| Formula | Symmetry | System | Method | Remark | Result | measured |
|---|---|---|---|---|---|---|
| AuZnPd2Sc2 | Amm2, No. 38 | - | r²SCAN+SOC | - | atomic volume 17.0 Å3/atom | - |
| SrKSCl | R3m, No. 160 | - | DFT-PBEsol | doubtful | hole effective mass mh* harmonically averaged over directions 1.563 mₑ | - |
| PdPt3Ag2S6 | C2/m | - | TPSSh | - | mixing enthalpy with respect to P-3m1 Pd2AgS3 and P-3m1 Pt2AgS3 -5.560 meV per atom | - |
| CsAgSe | P4/nmm | - | PET-MAD-S 1.6 (machine-learned potential) | - | formation energy -0.79 eV per atom | - |
| CsTiO6I | P312 | - | DFT-PBEsol | - | G_Hill 21.47 GPa; modulus of elasticity (Hill average) 56.66 GPa; elastic stiffness constant C11 138.2 GPa; elastic stiffness constant C12 78.70 GPa; elastic stiffness constant C13 17.97 GPa | - |
| Ta4CO | C2/m, No. 12 | same cell size and shape as Ta4CN | DFT-PBEsol | - | mean density of states in a window of roughly ±0.2 eV centred on EF 0.447 states/eV per atom | - |
| Si4Se5SO2 | C2, No. 5 | - | DFT-r2SCAN | - | mass per unit volume 3.410 g cm⁻³; average nearest-neighbor distance 1.945 Å; a 10.45 Å; length of lattice vector b 5.977 Å; c lattice constant 10.00 Å; lattice angle β of the conventional cell 117.0 ° | - |
| GaMg2La3 | P-3m1, No. 164 | - | DFT-r2SCAN | without LO-TO splitting | top zone-centre optical mode 211 1/cm | - |
| RhFeLaSi2 | F222, No. 22 | - | PET-OMat-S (machine-learned potential) | - | atomic volume 17.1 Å3/atom | - |
| Ag2In2STe3 | C2 | at 1.5 GPa | DFT-HSE06 | - | calculated band gap 1.13 eV | - |
| AlRh2W | P4/mmm, No. 123 | - | DFT-r2SCAN | - | formation energy -0.65 eV per atom | - |
| BeCdSSe | P3m1, No. 156 | - | DFT-PBEsol | - | atomic volume 20.6 Å3/atom | - |
| Pd2InAu | P4/mmm, No. 123 | - | MS2 | - | mean density of states in a window of roughly ±0.2 eV centred on EF 0.292 states/eV per atom | - |
| Sn4PbSe5 | R-3m, No. 166 | - | BEEF-vdW | - | wavenumber of the lowest-lying optical phonon at the Brillouin zone centre (negative if imaginary) -49.69 1/cm | - |
| SnCSi3 | Cm, No. 8 | - | DFT-PBEsol | - | mean density of states in a window of roughly ±0.4 eV centred on EF 0.124 states/eV per atom; G_Hill 53.76 GPa; modulus of elasticity (Hill average) 136.7 GPa; highest zone-center phonon frequency of the computed cell 787.3 1/cm; Poisson's ratio (Voigt–Reuss–Hill average) 0.271; estimated Vickers hardness (empirical correlation) 8.118 GPa | - |
| ordered Mg0.5Cd0.5Te | P-4m2, No. 115 | - | PET-MAD-S 1.6 (machine-learned potential) | - | mixing enthalpy with respect to F-43m CdTe and F-43m MgTe -5.549 meV per atom | - |
| MgSn2Te3 | P-3m1 | - | MACE-MPA-0 (machine-learned potential) | without LO-TO splitting | top zone-centre optical mode 194 1/cm | - |
| InTl3Fr2Cl6 | Amm2, No. 38 | - | HISS+SOC | - | calculated band gap 3.34 eV | - |
| GaB2 | P6/mmm, No. 191 | - | DFT (LDA) | - | mean density of states in a window of roughly ±0.4 eV centred on EF 0.158 states/eV per atom; highest zone-center phonon frequency of the computed cell 903.3 1/cm | - |
| ordered ZnS0.8Te0.2 | R3m, No. 160 | - | DFT-r2SCAN | - | conduction-band effective mass 0.18 mₑ | - |
| Ba3HfTiSnO9 | P3m1 | - | DFT-r2SCAN | - | low-frequency dielectric constant 38.3 | - |
| Zn2PdBaSi | I4mm, No. 107 | - | DFT-PBEsol | - | K0 74 GPa | - |
| Ca4AsSeSCl | I-4m2, No. 119 | - | DFT (LDA) | - | calculated band gap 1.27 eV | - |
| MoVTa2 | Fm-3m, No. 225 | - | MACE-MPA-0 (machine-learned potential) | - | K0 221 GPa | - |
| Ag2PdNiO4 | P2/m, No. 10 | (001) in-plane biaxial strain of -1% | PBE0 | - | calculated band gap 2.25 eV | - |
| K2RbBiF6 | R3 | - | DFT-HSE06 | - | calculated band gap 6.25 eV | - |
| BeO | I4/m | +3% biaxial strain in the (001) plane | PET-MAD-S 1.6+D3(BJ) (machine-learned potential) | - | atomic volume 8.2 Å3/atom | unstrained BeO (P63mc): volume 6.90 Å³/atom (diffraction) |
| As2S2Se | Pnnm | - | DFT-PBEsol | - | formation energy -0.06 eV per atom | - |
| AlY3N | Pm-3m, No. 221 | (111) in-plane biaxial strain of -1.6% | PET-OMAD-S (machine-learned potential) | - | atomic volume 20.6 Å3/atom | - |
| Ca2Sn2SiP | P4mm | on the lattice of Ca2Sn2AsP | DFT-HSE06 | - | mean density of states in a window of roughly ±0.2 eV centred on EF 0.318 states/eV per atom | - |
| SiSn | Imm2 | - | AM05 | - | atomic volume 28.7 Å3/atom | - |
| NbVMo2Se8 | Pmm2 | - | HSE06+D3(BJ) | - | formation energy -0.80 eV per atom | - |